Ti$_{4}$InC$_{2}$P in P-6m2, scandium dopant on a titanium site (site 2 of 2), 1-in-16 replacement by LDA => near-Fermi-level density of states (DOS, window half-width ≈ 0.4 eV) 0.524 states/eV per atom
Sc$_{2}$Zr$_{2}$BiAs in I4mm by r2SCAN+SOC => near-Fermi-level density of states (DOS, window half-width ≈ 0.4 eV) 0.831 states/eV per atom
MgV$_{2}$O$_{4}$ in I4$_{1}$/amd by LDA => near-Fermi-level density of states (DOS, window half-width ≈ 0.4 eV) 0.674 states/eV per atom, maximum site-projected spin moment 1.759 Bohr magnetons [measured: ordered moment 0.7 μB (for V, neutron diffraction)]
LaAg$_{2}$Al$_{3}$ in P6/mmm, neutral aluminum-on-silver antisite, periodic cell with 36 atoms by GGA-PBEsol => near-Fermi-level density of states (DOS, window half-width ≈ 0.4 eV) 0.352 states/eV per atom
L12 TaIr$_{3}$, zirconium dopant on a tantalum site, 1-in-8 replacement by TM => near-Fermi-level density of states (DOS, window half-width ≈ 0.4 eV) 0.423 states/eV per atom
ZrTi2N3 in I4/mmm, neutral N vacancy (next to 2 Ti and 4 Zr), 30-atom cell by r²SCAN => near-Fermi-level density of states (DOS, window half-width ≈ 0.4 eV) 0.413 states/eV per atom
CrFeCo2 in C2/m by rev-vdW-DF2 => near-Fermi-level density of states (DOS, window half-width ≈ 0.4 eV) 1.303 states/eV per atom
Pd2Te3 in P-3m1 by r²SCAN => near-Fermi-level density of states (DOS, window half-width ≈ 0.4 eV) 0.502 states/eV per atom
In$_{9}$GaSn$_{2}$ in P4/mmm, neutral indium-on-tin antisite, periodic cell with 24 atoms by HSE => near-Fermi-level density of states (DOS, window half-width ≈ 0.4 eV) 0.434 states/eV per atom
Ti$_{2}$IrRhNi$_{2}$Al$_{2}$ in P-4m2, neutral titanium-on-aluminum antisite, periodic cell with 32 atoms by HSE => near-Fermi-level density of states (DOS, window half-width ≈ 0.4 eV) 0.549 states/eV per atom
CoRu$_{5}$Ni$_{2}$Cu$_{6}$ in Amm2 by r²SCAN => near-Fermi-level density of states (DOS, window half-width ≈ 0.4 eV) 0.966 states/eV per atom, E$_{mix}$ (ref. Co$_{3}$NiCu$_{3}$ and Ru$_{3}$NiCu$_{3}$, both I4mm) 34.59 meV/atom
Au$_{3}$AgIn$_{3}$Sn in Pmm2 by optB88-vdW => near-Fermi-level density of states (DOS, window half-width ≈ 0.4 eV) 0.327 states/eV per atom